Simulation summary

Crystal  Space group  Functional  Shear modulus (Hill average) [GPa]  Young's modulus (Hill average) [GPa]  Elastic constant C11 [GPa]  Elastic constant C12 [GPa]  Elastic constant C44 [GPa]  Poisson's ratio (Hill average)  measured
zinc-blende BP  F-43m  PET-OMAD-S (machine-learned potential)  133.7  313.4  300.2  89.27  156.6  0.173  shear modulus = 136 GPa, Young's modulus = 362 GPa (polycrystal, nanoindentation), C11 = 354 GPa (single crystal, picosecond interferometry at room temperature), C12 = 100 GPa (zincblende, 298 K, Brillouin scattering), C44 = 160 GPa (zincblende, 298 K, Brillouin scattering), Poisson's ratio = 0.19